Compound	Symmetry	Method	Remark	Result	lab value
YBi3(AsO4)4	P-4m2	r2SCAN meta-GGA	-	cell volume per atom 14 Å^3/atom	-
perovskite cadmium metastannate	-	G₀W₀@r²SCAN	-	bandgap calculated with G0W0 2.90 eV	optical gap 3.0 eV (at an unstated temperature)
NaAgCrO5	C2/c	r²SCAN+U	-	E_f -1.3 eV atom⁻¹	-
10^19.5 cm⁻³ Ga-doped Si–20 at.% Ge grown at a temperature of 600 °C	-	HSE (25% exact exchange in Si, 33% in Ge) defect energies with mass action	an upper limit	common logarithm of the compensating charge per cubic centimetre 12	-
CsLiH2	Cmce	HSE06 hybrid DFT	-	theoretical energy gap 4.4 eV	-
Cs3PtH5	P4/mbm	r2SCAN meta-GGA	-	net magnetization 0.0 μB per atom	-
Cs3I2Cl	P-3m1	r²SCAN+rVV10	-	cell volume per atom 43 Å^3/atom	-
Mg3PCl3	Pm-3m	HSE06 hybrid DFT	-	theoretical Eg^dir 3.34 eV	-